Computed values

crystal & space group & case & experiment & theory & remark & result \\
\hline
tetragonal yttrium oxyfluoride & - & - & - & an estimate of Ce³⁺'s light (PBEsol ΔSCF and a learned potential's force constants, scaled to measurement) & - & estimated photon energy of 5d → 4f emission from trivalent cerium 3.43 eV \\
ScInTe3 & Cmc21 & start: r²SCAN & - & GW (G₀W₀@r²SCAN) & - & theoretical band gap 1.5 eV \\
Pb2Sb2Te5 & P-3m1 & point defect V_Te[0] & - & r²SCAN+rVV10 & - & change in net magnetic moment per vacancy 0.00 μ_B \\
Lu4Zr3O12 & P-1 & - & - & the study of doping limits (r²SCAN, against HSE06's band edges) & - & upper limit of the Fermi level under n-type doping, measured down from the CBM 0.96 eV; p-type doping limit above the VBM 2.09 eV \\
Mg2Zn3Se5 & I-4m2 & - & - & r²SCAN+rVV10 & - & elongation of the equilibrium crystal shape 1; Wulff shape flatness 1.02; area fraction of the dominant facet family in the Wulff shape 63 %; surface energy weighted by Wulff facet area fractions 0.57 J/m2; 5 nm particle formation energy -0.949 eV per atom; equilibrium crystal shape (ECS) sphericity Ψ 0.91 \\
YFeSi & P4/nmm & - & - & r²SCAN+rVV10 & - & volumetric mass density 5.25 g/cm3; ΔE vs. competing phases 60 meV atom⁻¹; total density of states (TDOS) at E_F 0.35 per eV per atom \\
Tl2Ti4O9 & C2/m & - & - & DFT (r2SCAN) & - & volumetric mass density 5.88 g/cm3; ΔE vs. competing phases 1 meV atom⁻¹; cohesive energy (E_coh) 6.07 eV per atom \\
titanium mononitride (TiN) & - & - & - & DFT (PBEsol) & - & total magnetic moment per atom 0.0 μB/atom \\
SrCu3Si2 & C2/m & - & - & DFT (r2SCAN) & - & volumetric mass density 5.56 g/cm3; ΔE vs. competing phases 54 meV atom⁻¹; cohesive energy (E_coh) 4.08 eV per atom; total density of states (TDOS) at E_F 0.41 per eV per atom \\
L21 Ni2MnSb & - & - & saturation moment per atom 0.825 μB & DFT (r2SCAN) & - & largest site-resolved magnetic moment 3.86 μ_B; net magnetization 0.92 T; absolute value of the spin polarization at E_F 20 %; ferromagnetic stabilization energy relative to the lowest competing magnetic order 8 meV per magnetic atom \\
Hg3CdTe4 & P-43m & interstitial Li & - & r²SCAN+rVV10 & sensitive to the k-mesh & binding energy for single-Li insertion 0.66 eV; insertion voltage V_ins (one Li atom added) 0.66 V \\
Ba4HfO6 & R-3c & - & - & r²SCANh & - & theoretical min. direct gap 4.28 eV; volumetric mass density 6.82 g/cm3; ΔE vs. competing phases 59 meV atom⁻¹ \\
double perovskite NiMnSc2O6 & - & start: r²SCAN & - & G₀W₀@r²SCAN & - & G0W0 quasiparticle band gap (r2SCAN starting point) 2.85 eV; minimum spin-conserving direct band gap (r2SCAN+G0W0) 3.03 eV; exchange splitting of the conduction band minimum from G0W0 on top of r2SCAN 0.00 eV; valence band edge spin splitting (G0W0 on r2SCAN) 0.19 eV \\
SrV4O10 & P-1 & - & - & HSE06 (on a learned potential's structures, which DFT didn't relax again where its forces were small, with any size correction from that potential's own relaxations, and in HSE06's lattice) & here with no correction for the supercell's size & HSE06 migration barrier of interstitial Cu along the lowest-energy path 0.694 eV \\
chalcopyrite CuBS2 & - & - & - & the study of doping limits (r²SCAN+rVV10, against HSE06's band edges) & - & upper limit of the Fermi level under n-type doping, measured down from the CBM 1.45 eV; p-type doping limit above the VBM -0.85 eV; larger of the n-type and p-type doping limits 1.45 eV \\
zinc indate (ZnIn2O4) & P4122 & - & - & hybrid DFT (HSE06) & - & theoretical min. direct gap 2.33 eV; theoretical band gap with SOC 2.33 eV \\